First-principles data

In the lab, InN (F-43m) shows a highest zone-centre phonon of 457 cm⁻¹ (film, Raman scattering). DFT (PBEsol) gives wurtzite InN (remark: without LO-TO splitting) a highest phonon wavenumber at q = 0 (without LO–TO splitting) of 561 cm-1.

DFT-LDA predicts that Al2AgCo (P4/mmm) has a total magnetic moment per atom of 0.0 Bohr magnetons per atom.

PET-OMat-S (machine-learned potential) predicts that GeSi2N4 (Pm) (+2% equibiaxial strain in (001)) has a strain energy of 11.18 meV atom⁻¹ and an average in-plane normal stress (+ tensile, − compressive) of 7.751 GPa.

SevenNet-l3i5 (machine-learned potential) predicts that NbTaN2 (Ama2) has a bulk modulus of 335 GPa.

DFT-LDA predicts that Hf2ZrPb3O9 (P4/mmm) (at 10 GPa) has a volume change of -4.646 %.

Experimentally, Ni (Fm-3m) has a bulk modulus of 190 GPa (polycrystal, 300 K). r2SCAN+rVV10 predicts that Ni (Fm-3m) has a bulk modulus of 226 GPa.

DFT (PBE) gives tetragonal SiS2 (I-42d) a lowest zone-centre optic mode frequency (negative when imaginary) of 111.4 cm-1.

SevenNet-0 (machine-learned potential) gives SnPb4Se5 (I4/mmm) (+0.8% equibiaxial strain in (001)) a strain energy of 1.237 meV atom⁻¹ and an average in-plane normal stress (+ tensile, − compressive) of 0.811 GPa.

MACE-MPA-0+D3(BJ) (machine-learned potential) predicts that In2TeSe (Cm) (ordered Cm structure with 41% unlike-atom pairs) has a relative energy taking the Cm atomic ordering with 48% unlike-species pairs as zero of 0.589 meV atom⁻¹.

DFT (PBE) predicts that Sc5InYN7 (Cm) (+2% biaxial strain parallel to (001), zero out-of-plane strain) has a calculated lowest direct bandgap of 1.124 eV.

DFT (PBEsol) gives Ga5P4As (R3m) (at 1 GPa) a V/N of 20 Å³ per atom.

PET-OMat-S (machine-learned potential) predicts that Pt7Ga (Fm-3m) has a V/N of 15 Å³ per atom.